DFT results

We ran r2SCAN on ScMgNiIn (space group F$\bar{4}$3m) and found that its formation energy from the elements is -0.30 eV/atom.

We ran r2SCAN+rVV10 on KAuTe (space group Cmcm) and found that its formation energy from the elements is -0.69 eV/atom.

When Li$_{3}$AlP$_{2}$ (space group P$\bar{4}$m2) is calculated with r2SCAN+rVV10, the formation energy from the elements is -0.60 eV/atom.

When LaPd$_{2}$Ga$_{2}$ (space group I4/mmm) is calculated with r2SCAN, the formation energy from the elements is -0.83 eV/atom.

When Cs3Na2GeAs3 (space group P-62m) is calculated with r2SCAN+rVV10, the formation energy from the elements is -0.54 eV/atom.

We ran HSE06 on Ca$_{6}$SiN$_{2}$Se (space group P4/mmm) and found that its formation energy from the elements is -1.02 eV/atom.

When Na$_{2}$LuZn$_{3}$Ge$_{3}$ (space group P3m1) is calculated with r2SCAN, the formation energy from the elements is -0.30 eV/atom.

When NaCa2AgSb2 (space group P21/m) is calculated with HSE06, the formation energy from the elements is -0.84 eV/atom.

We ran r2SCAN on MgBi (space group P$\bar{3}$m1) and found that its formation energy from the elements is -0.18 eV/atom.

When strontium chloride hydroxide (space group P6$_{3}$mc) is calculated with r2SCAN, the formation energy from the elements is -2.35 eV/atom.

When scandium sesquioxide (space group R$\bar{3}$c) is calculated with r2SCAN+rVV10, the formation energy from the elements is -3.88 eV/atom. Measurements on Sc2O3 (Ia-3) find a formation enthalpy of -1908 kJ/mol (298 K, Kubaschewski thermochemical tables).

When YReC (space group C2/m) is calculated with r2SCAN+rVV10, the formation energy from the elements is -0.17 eV/atom.

We ran r2SCAN+rVV10 on Hf$_{2}$In$_{3}$CCl$_{2}$ (space group P$\bar{3}$m1) and found that its formation energy from the elements is -1.05 eV/atom.

We ran r2SCAN on CeReN$_{3}$ (space group Pm$\bar{3}$m) and found that its formation energy from the elements is -0.90 eV/atom.

We ran r2SCAN+rVV10 on CsPbBiS$_{3}$ (space group P3m1) and found that its formation energy from the elements is -0.84 eV/atom.

We ran r2SCAN+rVV10 on LaZnSbO (space group P4/nmm) and found that its formation energy from the elements is -1.97 eV/atom.

When K$_{2}$CuGaP$_{2}$ (space group Pmmn) is calculated with r2SCAN+rVV10, the formation energy from the elements is -0.50 eV/atom.

We ran PBE on La$_{2}$Ge (space group I4/mcm) and found that its formation energy from the elements is -0.55 eV/atom.

When Li$_{6}$CuSi$_{2}$ (space group R$\bar{3}$m) is calculated with r2SCAN, the formation energy from the elements is -0.21 eV/atom.

When Ti$_{2}$NiN (space group Cmcm) is calculated with r2SCAN, the formation energy from the elements is -1.15 eV/atom.

We ran r2SCAN on Li$_{2}$OsP$_{2}$ (space group P4/mbm) and found that its formation energy from the elements is -0.63 eV/atom.

When CuCoS$_{4}$ (space group P2$_{1}$/c) is calculated with r2SCAN, the formation energy from the elements is -0.31 eV/atom.

We ran r2SCAN on cubic Ca2H6Mn (space group Fm-3m) and found that its formation energy from the elements is -0.52 eV/atom.

We ran r2SCAN+rVV10 on Na$_{2}$Si$_{2}$Se$_{5}$ (space group Cmcm) and found that its formation energy from the elements is -0.85 eV/atom.

We ran r2SCAN on KBaNiGa (space group Cmcm) and found that its formation energy from the elements is -0.25 eV/atom.

When Sr$_{2}$Cu$_{3}$O$_{5}$ (space group Cmmm) is calculated with rev-vdW-DF2, the formation energy from the elements is -1.64 eV/atom.

When Tl$_{2}$HgS$_{2}$ (space group P2$_{1}$/c) (spin-paired calculation) is calculated with r2SCAN+rVV10, the formation energy from the elements is -0.32 eV/atom.

We ran PBEsol on 1T-palladium ditelluride and found that its formation energy from the elements is -0.37 eV/atom. In experiments on it, the formation enthalpy is -75.75 kJ/mol (298.15 K, solution calorimetry).

When Re$_{3}$Ir (space group P6$_{3}$/mmc) is calculated with r2SCAN, the formation energy from the elements is -0.24 eV/atom.

We ran r2SCAN+rVV10 on Ca2NiIrN2 (space group P42/mnm) and found that its formation energy from the elements is -0.80 eV/atom.

We ran optB86b-vdW on NaCdP (space group Pnma) and found that its formation energy from the elements is -0.36 eV/atom.

When BiSbO$_{3}$ (space group P2$_{1}$/c) is calculated with r2SCAN, the formation energy from the elements is -1.36 eV/atom.